Calculated properties

Bi₂TiO₅ [Pnma, orthorhombic]; r²SCAN (remark: has imaginary modes; without LO-TO splitting); top optical phonon: 815 cm-1
Na₂NiAlF₇ [Imma, orthorhombic]; r²SCAN+U (remark: without LO-TO splitting); top optical phonon: 644 cm-1
C₅H₉LuN₂O₈ [C222₁, orthorhombic]; r²SCAN+rVV10 (remark: without LO-TO splitting); top optical phonon: 3456 cm-1
Ag₃MoO₃F₃ [R3, rhombohedral]; r²SCAN (remark: without LO-TO splitting); top optical phonon: 853 cm-1
Mg₂Al₂Te₂Se₃ [P3̄m1, trigonal]; r²SCAN+rVV10 (remark: without LO-TO splitting); top optical phonon: 469 cm-1
NaGdCoWO₆ [P2₁, monoclinic]; r²SCAN+U (remark: without LO-TO splitting); top optical phonon: 852 cm-1
Sr₄BiAsO [I4mm, tetragonal]; r²SCAN+rVV10 (remark: without LO-TO splitting); top optical phonon: 320 cm-1
AgGaSe₂ [P4̄m2, tetragonal]; r²SCAN+rVV10 (remark: without LO-TO splitting); top optical phonon: 271 cm-1; vs observed: AgGaSe2 (I-42d): highest zone-centre phonon 252.1 cm⁻¹ (polarised infrared spectroscopy)
trigonal Li₂ZrF₆; r²SCAN (remark: without LO-TO splitting); top optical phonon: 579 cm-1
CuIn₂PS₂ [I4̄m2, tetragonal]; r²SCAN (remark: without LO-TO splitting); top optical phonon: 333 cm-1
Ag₂SiO₃ [P2₁2₁2₁, orthorhombic]; r²SCAN (remark: without LO-TO splitting); top optical phonon: 1000 cm-1
AgCuHgGeSe₄ [I4̄, tetragonal]; r²SCAN+rVV10 (remark: without LO-TO splitting); top optical phonon: 265 cm-1
CsIn₃O₅ [Pnma, orthorhombic]; r²SCAN (remark: without LO-TO splitting); top optical phonon: 639 cm-1
CoFeGe₂O₆ [C2/c, monoclinic]; r²SCAN+U (remark: without LO-TO splitting); top optical phonon: 819 cm-1
PrNbO4 [C2/c]; r²SCAN (remark: without LO-TO splitting); top optical phonon: 811 cm-1
YScO₂S [P4mm, tetragonal]; r²SCAN (remark: without LO-TO splitting); top optical phonon: 572 cm-1
Li₄(O₂)₃ [Cc, monoclinic]; r²SCAN (remark: has imaginary modes; without LO-TO splitting); top optical phonon: 1188 cm-1
MgCdSn₂P₄ [I4̄, tetragonal]; r²SCAN+rVV10 (remark: without LO-TO splitting); top optical phonon: 369 cm-1
SrB₂Se₆ [Cmce, orthorhombic]; r²SCAN+rVV10 (remark: has imaginary modes; without LO-TO splitting); top optical phonon: 668 cm-1
Ba₂Cu₂SeSF₂ [P4mm, tetragonal]; r²SCAN (remark: without LO-TO splitting); top optical phonon: 289 cm-1
SrRu₄Sb₁₂ [Im3̄, cubic]; r²SCAN (remark: without LO-TO splitting); top optical phonon: 221 cm-1
CuMg6MnO8 [P4/mmm]; r²SCAN+U (remark: has imaginary modes; without LO-TO splitting); top optical phonon: 609 cm-1
Ca₃MgO₄ [Cmmm, orthorhombic]; r²SCAN (remark: without LO-TO splitting); top optical phonon: 536 cm-1
cubic Sc2O3 [Ia-3]; r²SCAN (remark: without LO-TO splitting); top optical phonon: 667 cm-1; vs observed: highest zone-centre phonon 669 cm⁻¹ (powder, Raman)